First-principles data

When V2C (Pbcn) is measured, the volume is 10.99 Å³/atom (diffraction). Within DFT (LDA), V2C [Fd-3m] is found to have a volume per atom of 10.5 A^3/atom.
Within DFT-r2SCAN, Hf1 O6 Sn1 Zn2 [R3] is found to have a computed band gap of 3.34 eV.
O7 Sc1 Si2 Y1 [C2] (+1% equibiaxial strain in (010)) was studied in DFT-PBEsol, where its a equals 6.747 Å, its unit-cell parameter b equals 8.568 Å, its lattice parameter c equals 4.728 Å, its crystal density equals 3.747 g/cm³, its avg. NN distance rNN equals 1.730 Å and its distance from yttrium to the closest atom in its first coordination shell equals 2.210 Å.
Within DFT-PBE, La2 Sc2 Si1 Sn1 [I4mm] is found to have a volume per atom of 27.8 A^3/atom.
ordered W₀.₅Mo₀.₅O₂ [Cm] (under 4 GPa pressure) was studied in DFT (LDA), where its hole effective mass mh* harmonically averaged over directions equals 0.407 m_0.
Within HSE03, Ge1 Hf1 O6 Sr2 [Fm-3m] (under 5 GPa pressure) is found to have a computed smallest direct gap of 6.219 eV.
Within DFT-r2SCAN, half-Heusler TaFeSb [F-43m] (remark: without LO-TO splitting) is found to have a highest Γ-point phonon frequency of 275 cm⁻¹.
Experiment gives Si2 Sr1 (P4332) a volume of 23.04 Å³/atom (diffraction). Within DFT-PBEsol, Si2 Sr1 [R-3m] is found to have a volume per atom of 24.3 A^3/atom.
Within DFT-PBEsol, Al1 Cu1 Ru1 [Fmmm] is found to have a crystal density of 8.009 g/cm³, an avg. NN distance rNN of 2.364 Å, an a of 4.634 Å, a unit-cell parameter b of 7.652 Å, a lattice parameter c of 8.963 Å and a Ru-site bond distance averaged over the first neighbor shell of 2.339 Å.
Fe5 Ni3 [C2] (-1.5% [010] uniaxial strain) was studied in DFT-PBEsol, where its volume per atom equals 10.8 A^3/atom.
NiAs-type TiAs (+1.6% equibiaxial strain in (0001)) was studied in PET-MAD-S 1.6 (machine-learned potential) (remark: without LO-TO splitting), where its highest Γ-point phonon frequency equals 254 cm⁻¹.
Ga1 O3 Sc1 [R3c] (-2% [0001] uniaxial strain) was studied in GLLB-SC, where its electron effective mass equals 0.49 m_0.
Within PBE+SOC, rock salt NaBr (-1.5% equibiaxial strain in (111)) is found to have an energy difference ΔE with respect to the unstrained lattice of 1.510 meV/atom and a ⟨σ∥⟩ (tension positive) of -0.539 GPa.
CsCl-type AlRu (-1% [111] uniaxial strain) was studied in SevenNet-l3i5 (machine-learned potential) (remark: without LO-TO splitting), where its highest Γ-point phonon frequency equals 256 cm⁻¹.
beta-TaRu was studied in SCAN, where its density of states within about 0.2 eV of the Fermi energy equals 1.440 states/eV per atom and its Fermi-surface average of vF equals 3.211 10⁵ m/s.
Ge2 La1 O6 Rb1 [P4/mmm] (lattice fixed to that of RbLaSn₂O₆) was studied in DFT-PBEsol, where its density of states within about 0.2 eV of the Fermi energy equals 0.092 states/eV per atom.
Within rigid-ion Morse (force field), Li6 O4 Zn1 [P4₂/nmc] (+1.5% (001) biaxial strain, out-of-plane dimension fixed) (remark: without LO-TO splitting) is found to have a highest Γ-point phonon frequency of 696 cm⁻¹.
Mo1 O6 Re1 [P4/mnc] was studied in r2SCAN+rVV10 (remark: doubtful), where its density of states within about 0.4 eV of the Fermi energy equals 0.143 states/eV per atom.
Measurements on GaAlO3 (alloy, R-3c) find a band gap of 6.45 eV (film, XPS energy-loss onset). Within PBE0@PBE, beta-GaAlO3 [C2/m] (-1.5% uniaxial strain along [010]) is found to have a computed smallest direct gap of 5.861 eV.
Measurements on CdS (P63mc) find a volume of 25.12 Å³/atom (diffraction). wurtzite CdS [P6₃mc] was studied in DFT (LDA), where its volume per atom equals 24.4 A^3/atom.
Nb1 S4 W1 [P-6m2] (+1% (0001) biaxial strain, out-of-plane dimension fixed) was studied in GFN1-xTB (tight binding), where its density of states within about 0.2 eV of the Fermi energy equals 0.761 states/eV per atom, its energy difference ΔE with respect to the unstrained lattice equals 2.200 meV/atom and its ⟨σ∥⟩ (tension positive) equals 1.866 GPa.
Al1 K1 Nb2 O6 [P4/mmm] (lattice fixed to that of KScNb₂O₆) was studied in optB86b-vdW, where its density of states within about 0.2 eV of the Fermi energy equals 0.214 states/eV per atom.
Within DFT-r2SCAN, zinc blende HgSe (+1.5% equibiaxial strain in (001)) is found to have a lowest optical phonon frequency at Γ (imaginary shown as negative) of 108.8 cm⁻¹.
Within DFT-PBE, As1 Ca1 I1 Mg1 [Pmm2] is found to have a volume per atom of 37.3 A^3/atom.
K1 La1 O6 Zr2 [Pmm2] (under 8 GPa pressure) was studied in MACE-MPA-0 (machine-learned potential), where its volume per atom equals 14.0 A^3/atom.
Hf1 Pt1 Se6 Sn1 [P3m1] (uniaxially strained by +2% along [1-100], zero transverse strain) was studied in DFT (LDA), where its energy difference ΔE with respect to the unstrained lattice equals 3.609 meV/atom and its uniaxial stress (tension positive) equals 2.518 GPa.
Within DFT-PBEsol, ordered Hf₀.₇₅Zr₀.₂₅Se₂ [P-42m] is found to have an electron effective mass of 0.34 m_0.
In the lab, unstrained MoN (P63mc) shows a volume of 10.01 Å³/atom (diffraction). MoN [P63/mmc] (+2% biaxial strain in the (0001) plane) was studied in revPBE, where its volume per atom equals 10.5 A^3/atom.
Within SevenNet-l3i5 (machine-learned potential), C2 Hf1 Si1 [R3m] (remark: doubtful: the cell is unstable against strain in DFT) is found to have a c44 of 35.89 GPa, an isotropic Poisson ratio (VRH) of 0.339, an aggregate compressional wave velocity VP of 5.908 km s⁻¹, a polycrystalline transverse sound velocity of 2.915 km s⁻¹ and a θD^el of 408.4 K.
MgRuO3 [R-3] was studied in MACE-MPA-0 (machine-learned potential) (remark: doubtful: it relaxed to a cell whose proportions differ from the given one's by over 8%), where its lowest optical phonon frequency at Γ (imaginary shown as negative) equals 120.5 cm⁻¹.
Al2 N6 Sc3 Y1 [C2] was studied in DFT-PBEsol, where its hole effective mass mh* harmonically averaged over directions equals 0.398 m_0.
Within DFT-PBEsol, Al1 N6 Sc5 [C2/m] (remark: without LO-TO splitting) is found to have a highest Γ-point phonon frequency of 685 cm⁻¹.